C14H26NiO6 (P-1) / rVV10 / highest spin moment of any atom: 1.597 μ_B
tetragonal CrBaS₂ (P4/nmm), spins up-up-down-down / AM05 / highest spin moment of any atom: 3.046 μ_B / E − E(FM start): 42.12 meV per Cr atom
monoclinic WCuPb₂O₆ (C2/m) / HSE06 / highest spin moment of any atom: 0.793 μ_B
Ag2NiGeSe4 (I-4), spins alternating (110) planes / HISS / highest spin moment of any atom: 1.611 μ_B
monoclinic CrRbS₂ (C2/c), on the lattice of RbCrSe2 / PBEsol / highest spin moment of any atom: 1.507 μ_B
rhombohedral CeRbS₂ (R3̄m), +6.75% shear strain between [11-20] and [0001] / HSE06 / highest spin moment of any atom: 0.983 μ_B
tetragonal MnRb₂CsO₄ (I4̄2m), at 1 GPa / r2SCAN / highest spin moment of any atom: 1.559 μ_B
monoclinic NiC₂N₂SeS (Cm), spins up-up-down / PBEsol+SOC / highest spin moment of any atom: 1.202 μ_B / magnitude of the largest atomic orbital magnetic moment: 0.096 μ_B
RbCrS2O8 (P-3), +1.2% shear strain between [0001] and [1-100] / HSE06 / highest spin moment of any atom: 2.850 μ_B / energy relative to the unstrained structure: 0.127 meV per atom / shear stress τ: 0.240 GPa
post-perovskite Fe₂O₃ / HSE06 / highest spin moment of any atom: 4.224 μ_B; vs measured: Fe2O3 (R-3c): ordered moment = 4.6 μB (for Fe)
Hf2VS6 (R-3), -1.5% biaxial strain in the (0001) plane / HSE06+D3(BJ) / highest spin moment of any atom: 1.056 μ_B
rhombohedral IrY₆O₁₂ (R3̄) / HSE06 / highest spin moment of any atom: 1.755 μ_B
VTe (Cmcm) / HSE06 / highest spin moment of any atom: 2.432 μ_B
trigonal VMnKF₆ (P312) / HSE06 / highest spin moment of any atom: 4.646 μ_B
cubic NiPtBa₂O₆ (Fm3̄m) / sX-LDA / highest spin moment of any atom: 1.781 μ_B
orthorhombic Pu₂SOF₂ (I222) / HSE12 / highest spin moment of any atom: 4.427 μ_B
rhombohedral CoPb₂TeO₆ (R3̄), +2.4% uniaxial strain along [0001] / PBEsol / highest spin moment of any atom: 2.537 μ_B / energy relative to the unstrained structure: 3.636 meV per atom / applied uniaxial stress (σ > 0 for tension): 4.001 GPa; vs measured: unstrained CoPb2TeO6 (monoclinic ordered double perovskite, P21/c): ordered moment = 2.43 μB (for Co, 5 K, neutron powder diffraction)
orthorhombic NiCu₂SiSe₄ (Pmn2₁) / HSE06 / highest spin moment of any atom: 1.420 μ_B
Y3Fe5O12 (Ia-3d) / r2SCAN / highest spin moment of any atom: 4.141 μ_B; vs measured: ordered moment = 3.75 μB (garnet, for Fe, octahedral (a) site, polarized neutron diffraction)
rhombohedral TiCr₂MnSe₆ (R3) / r2SCAN / highest spin moment of any atom: 4.221 μ_B
tetragonal CrSrF₄ (I4/mcm), spins ferromagnetic / LDA+U / highest spin moment of any atom: 3.568 μ_B
GdAgSe2 (I41md), at 1.5 GPa / r2SCAN / highest spin moment of any atom: 6.753 μ_B
CrPt5 (P4/mmm), +1% biaxial strain in the (001) plane / LDA (remark: doubtful) / highest spin moment of any atom: 0.002 μ_B
cubic ErOH (F4̄3m) / HSEsol / highest spin moment of any atom: 2.939 μ_B
RbVBr3 (P63/mmc) / rSCAN / highest spin moment of any atom: 2.597 μ_B; vs measured: ordered moment = 1.53 μB (for V, neutron diffraction)
rhombohedral TiScY₂O₆ (R3̄) / mBJ / highest spin moment of any atom: 0.826 μ_B
La2FeAlO6 (C2/m), +3% biaxial strain in the (001) plane, other dimensions held / r2SCAN / highest spin moment of any atom: 4.108 μ_B / energy relative to the unstrained structure: 26.33 meV per atom / average of the two in-plane principal stresses (tension taken as positive): 11.66 GPa
triclinic BiCu₂SrF₈ (P1̄), on the lattice of SrAg2BiF8 / r2SCAN / highest spin moment of any atom: 0.435 μ_B
orthorhombic MnRbCsF₅ (Pmmm) / r2SCAN / highest spin moment of any atom: 3.729 μ_B
O3-CrLiO₂, spins ferromagnetic / PBEsol+U / highest spin moment of any atom: 3.005 μ_B; vs measured: CrLiO2 (R-3m): ordered moment = 2.68 μB (for Cr, neutron diffraction)
tetragonal CuUAs₂ (P4/nmm), +1% biaxial strain in the (001) plane / r2SCAN (remark: doubtful: differences from other cells or methods may come from unequal k-meshes, smearings or other settings) / highest spin moment of any atom: 2.244 μ_B
rhombohedral AlRuBi₂O₆ (R3̄) / HSE06 / highest spin moment of any atom: 0.766 μ_B